When Mg3HgS3Se [No. 38] is calculated with DFT-r2SCAN, the transverse elastic wave velocity in the polycrystal is 2.202 km/s and the Debye characteristic temperature from elastic data is 254.7 K. We ran vdW-DF-C09 on Ta2Co3NiSi6 [No. 160] (at 9 GPa) and found that its near-Fermi-level density of states (DOS, window half-width ≈ 0.4 eV) is 0.344 states/eV per atom. When C10H7F2N3O [P-1] (at 2 GPa) is calculated with r2SCAN+rVV10 (remark: doubtful), the hole effective mass (harmonic mean over directions) is 1.842 m₀. When V6N [No. 162] is calculated with OFR2, the near-Fermi-level density of states (DOS, window half-width ≈ 0.2 eV) is 1.320 states/eV per atom. When CuFe2Si [No. 225] is calculated with DFT-r2SCAN (remark: doubtful), the lowest ω_opt(Γ) (< 0 if imaginary) is 207.2 cm^-1. We ran MACE-MPA-0+D3(BJ) (machine-learned potential) on wurtzite-stannite Cu2ZnGeS4 (-1.6% uniaxial strain along [010]) and found that its mean atomic volume is 18.3 Å³ per atom. When TaVNi12Ga2 [I4/mmm] is calculated with MACE-MPA-0 (machine-learned potential), the mean atomic volume is 11.6 Å³ per atom. When C15H10O2 [P-1] (at 0.5 GPa) is calculated with r2SCAN+D3(BJ), the lattice parameter a is 3.682 angstrom, the b-axis lattice constant is 9.210 angstrom, the cell length c is 14.65 angstrom, the crystal density is 1.533 g/cm³, the nearest-neighbor distance averaged over all atoms is 1.147 angstrom and the smallest first-neighbour distance of oxygen is 1.015 angstrom. Experimentally, C15H10O2 (P-1) has a = 3.89, b = 9.384, c = 14.852 Å (single crystal, 296 K, single-crystal X-ray diffraction, on the paper's own axes). When In5AlN3Sb3 [No. 38] is calculated with DFT-HSE06, the near-Fermi-level density of states (DOS, window half-width ≈ 0.4 eV) is 0.250 states/eV per atom. When ordered Cd0.2Zn0.8Se [No. 139] (on the lattice of PbZn4Se5) is calculated with DFT-HSE06, the calculated bandgap energy is 0.00 eV. Measurements on Cd0.2Zn0.8Se (alloy, zincblende, F-43m) find a band gap of 2.37 eV (film, 300 K, spectroscopic ellipsometry). We ran DFT-r2SCAN on Cs3FeO4 [No. 139] and found that its hole effective mass (harmonic mean over directions) is 1.775 m₀ and its maximum site-projected spin moment is 3.063 μ_B. We ran DFT-PBEsol on CdGa2PbAs4 [No. 121] and found that its lowest ω_opt(Γ) (< 0 if imaginary) is 49.07 cm^-1.